DFT results

Compound	Space group	System	Theory	Remark	Result	experiment
yttrium monochloride (YCl)	-	S on the Cl site in a sheet, with 5.56% sulfur	r²SCAN	-	height difference Δz between the highest and lowest atoms 6.403 angstrom; mean dopant–neighbour distance over the 3 closest atoms 2.610 angstrom; areal strain based on area per atom 2.237 %	-
MnPtSb	F-43m	(110) surface, 4.4 Å film	BLYP	-	electron work function 3.93 eV	-
lead(II) bromide (PbBr2)	-	Sb on the Pb site in a sheet, with 25% antimony	HSE	-	ionisation energy 5.93 eV	-
Ge2Si3	C2/m	Sb substituting for Ge (next to 3 Ge and 1 Si), 1 in 12	r²SCAN	-	calculated largest energy gap near the Fermi level 0.484 eV; calculated electronic gap between occupied and empty levels 0.000 eV	-
SiPb	P63mc	(11-20) slab, 6.6 Å thick film	LDA	doubtful	mean density of states in a window of roughly ±0.2 eV centred on E_F 0.492 states/eV per atom	-
Ta3NbS7Se	P3m1	I substituting for Se, 1 in 4	PET-OMat-S (machine-learned potential)	doubtful: it includes the strain energy of another functional's geometry	ΔE_sub 0.22 eV	-
Sr3ZrHf2O9	Cmmm	-	RPBE	-	volume 14.7 A^3/atom	-
BiSbSeTe2	R3m	-	r2SCAN+D4	-	m_e* 0.18 mₑ	-
NiNbO4	P2/c	(001) surface, 9.9 Å film	optB88-vdW	-	E_vac − E_CBM 6.89 eV	-
LaPt5	P6/mmm	Ba on the La site, with 16.7% barium	vdW-DF-cx	-	mean density of states in a window of roughly ±0.4 eV centred on E_F 0.664 states/eV per atom	-
NaMgAs	P4/nmm	neutral As interstitial, 48-atom cell	GGA-PBEsol	doubtful	total spin moment per cell 0.342 Bohr magnetons; maximum site-projected spin moment 0.049 Bohr magnetons	-
GaAl3N4	Pmc21	-	HSEsol	-	calculated largest energy gap near the Fermi level 4.713 eV; calculated electronic gap between occupied and empty levels 4.713 eV	Al0.75Ga0.25N (alloy, wurtzite, P63mc): band gap = 5.25 eV (film, 300 K, deep-UV photoluminescence)
rock-salt titanium nitride	Fm-3m	(110) slab, 9.0 Å thick film	GGA-PBEsol	-	electron work function 3.15 eV	TiN (Fm-3m): work function = 3.74 eV (approximate value)
LiPd2Sn	Fm-3m	Zn substituting for Li, 1 in 8	r2SCAN+SOC	-	ΔE_sub 0.43 eV	-
ThNi2Ge2	I4/mmm	under +0.75% of biaxial strain in the (001) plane (on the ordered crystal's own axes)	r²SCAN	-	mean density of states in a window of roughly ±0.4 eV centred on E_F 0.629 states/eV per atom	-
RhGe	Pnma	(001) surface, 9.7 Å film	vdW-DF-cx	-	calculated bandgap 0.00 eV	bulk RhGe (Pnma): band gap = 0 eV (a metal, no gap)
Li2AuGa	F-43m	(110) slab, 10.9 Å thick film	PBE+rVV10L	-	mean density of states in a window of roughly ±0.2 eV centred on E_F 0.358 states/eV per atom	-
Pt	Fm-3m	Pd substituting for Pt, 1 in 27	GGA-PBE	-	a-axis length 3.966 angstrom; mean dopant–neighbour distance over the 12 closest atoms 2.799 angstrom; change in average atomic volume -0.132 %	-
HgSnSe3	P3m1	sheet, 3 layers	PBE+D3(BJ)	-	⟨d_NN⟩ 2.724 angstrom; height difference Δz between the highest and lowest atoms 25.06 angstrom; average layer-to-layer distance 9.254 angstrom	-
cubic rubidium sulfide	-	(111) slab, 18.1 Å thick film	PBE+D4	-	E_vac − E_CBM 0.99 eV	-
AgCu3O2	R-3m	neutral Ag vacancy, 24-atom cell, from the pure elements	GGA-PBEsol	-	formation energy 0.44 eV	-
hexagonal molybdenum ditelluride	-	two-dimensional (2D) nanosheet, 3-layer stack	LDA (VWN)	doubtful	direction-averaged hole mass m_h (harmonic mean) 1.932 mₑ	-
hexagonal antiperovskite BiBa3N	-	Al on the Bi site, with 16.7% aluminum	HSEsol	-	total spin moment per cell 2 Bohr magnetons; maximum site-projected spin moment 0.156 Bohr magnetons	-
Al2NP	P3m1	(11-20) slab, 5.2 Å thick film	LDA	-	E_vac − E_CBM 4.08 eV	-